r²SCAN+D3(BJ) run on Hf3Te2 (I4/mmm, #139), -0.75% biaxial strain in the (001) plane finished: lattice constant a = 3.655 Å, lattice constant c = 18.28 Å, density = 10.76 g/cm³, mean distance to the nearest neighbour = 2.930 Å, shortest distance from Te to its first shell of neighbours = 2.904 Å, longest distance from Te to its first shell of neighbours = 3.035 Å; vs measured: unstrained Hf3Te2 (I4/mmm): a = 3.684, c = 17.901 Å (cell quoted from ICSD entry 75936)
DFT-PBEsol run on Cu3Sn (I4/mmm, #139) (remark: without LO-TO splitting) finished: highest zone-center phonon frequency = 208 cm-1
DFT-HSE06 run on SnSTe (I212121) (remark: without LO-TO splitting) finished: highest zone-center phonon frequency = 335 cm-1
DFT (LDA) run on Mg2Ta2O7 (Fd-3m) finished: mean electron effective mass = 0.45 m_e
DD-RSH-CAM run on ZrSnO4 (I-4m2, #119) finished: calculated band gap = 6.35 eV
HISS run on Al4CO4 (Cmc21, #36) finished: calculated band gap = 5.87 eV
DFT-HSE06 run on ZnHgS2 (P3m1, #156) finished: calculated band gap = 1.25 eV
DFT-PBEsol run on VNb (Fd-3m, #227) finished: bulk modulus = 184 GPa; vs measured: VNb (alloy, Im-3m): bulk modulus 153.8 GPa (from elastic constants measured by in-situ neutron diffraction)
RPA@r²SCAN run on Cd2SnSiN4 (I-4) (remark: doubtful: it includes the strain energy of another functional's geometry) finished: formation energy = -0.24 eV/atom
r²SCAN+SOC run on Cu2HgGeS2Te2 (Fmm2, #42), -1.6% biaxial strain in the (010) plane finished: volume = 23.6 Å³/atom
PBEsol+DMFT run on CaNi4O8 (R-3m), +1.5% biaxial strain in the (0001) plane, other dimensions held finished: largest lasting moment of a d shell in the paramagnet = 1.783 μB, largest instantaneous moment of a d shell = 1.849 μB
PET-OMat-S (machine-learned potential) run on GaN (P42/mnm) finished: volume = 12.3 Å³/atom; vs measured: GaN (P63mc): volume 11.52 Å³/atom (diffraction)
LMBJ run on MgOF (C2/m, #12) finished: calculated band gap = 7.03 eV
vdW-DF3-opt2 run on PtS2Cl2 (C2/m), +1.6% uniaxial strain along [010] (remark: without LO-TO splitting) finished: highest zone-center phonon frequency = 430 cm-1
DFT-r2SCAN run on Mg2In2O5 (R3m, #160), +1.5% uniaxial strain along [0001] finished: volume = 13.0 Å³/atom
DFT-PBEsol run on Ni8Ga (I4/mmm, #139) (remark: without LO-TO splitting) finished: highest zone-center phonon frequency = 276 cm-1
DFT-PBEsol run on Cu3Ag (P-6m2) finished: formation energy = 0.11 eV/atom
DFT-HSE06 run on PtAgGa6 (P-6m2) finished: formation energy = -0.03 eV/atom
SevenNet-l3i5 (machine-learned potential) run on Nb2TiSiC4 (P3m1, #156), +2.4% uniaxial strain along [11-20], other dimensions held (remark: without LO-TO splitting) finished: highest zone-center phonon frequency = 762 cm-1
DFT-HSE06 run on CsKRbIrH6 (F-43m, #216) finished: calculated smallest direct gap = 4.399 eV
PET-OMat-S (machine-learned potential) run on La2IrTe (R-3m, #166) finished: formation energy = -1.16 eV/atom
DFT-r2SCAN run on Co2ZnGe2 (P-3m1, #164), on the lattice of Co2SiGe2 finished: density of states within about 0.2 eV of the Fermi level = 0.531 states/eV per atom
DFT-PBEsol run on LaOs2Si2 (I4/mmm, #139) finished: density of states within about 0.2 eV of the Fermi level = 0.501 states/eV per atom, Drude plasma energy (mean over directions) = 4.365 eV, Drude plasma energy (in the basal plane) = 3.607 eV, Drude plasma energy (along c) = 5.579 eV, resistivity times mean free path, ρλ (mean over directions) = 14.28 10⁻¹⁶ Ω m², resistivity times mean free path, ρλ (in the basal plane) = 20.02 10⁻¹⁶ Ω m²
DFT-r2SCAN run on Mn4Pd3Cu (P4/mmm, #123) (remark: not the ground state) finished: density = 8.555 g/cm³, mean distance to the nearest neighbour = 2.660 Å, lattice constant a = 2.998 Å, lattice constant c = 13.01 Å, mean distance from the Cu site to its 8 nearest neighbours = 2.604 Å
DFT-PBEsol run on NaInS2 (R3m, #160) finished: long-wavelength refractive index (mean over directions) = 2.444
rVV10 run on Ge4S5Se3 (Pm, #6) finished: density of states within about 0.4 eV of the Fermi level = 0.239 states/eV per atom, shear modulus (Hill average) = 19.40 GPa, Young's modulus (Hill average) = 49.97 GPa, Poisson's ratio (Hill average) = 0.288
optPBE-vdW run on SrAgSi (P63/mmc) finished: lowest optical phonon at the zone centre (negative if imaginary) = 67.14 cm⁻¹
r²SCAN+rVV10+SOC run on CaAgAl4Ge2 (R-3m) finished: formation energy = -0.30 eV/atom
SCAN0 run on tetragonal SrC2, -4.5% biaxial strain in the (001) plane finished: calculated band gap = 3.54 eV
DFT (LDA) run on BaTiN2 (P4/nmm) (remark: doubtful) finished: mean electron effective mass = 0.23 m_e
DFT-HSE06 run on Li2SiF6 (P-31m, #162) finished: mean electron effective mass = 0.68 m_e
DFT-PBEsol run on GaAl2As3 (Pmn21, #31) finished: volume = 22.8 Å³/atom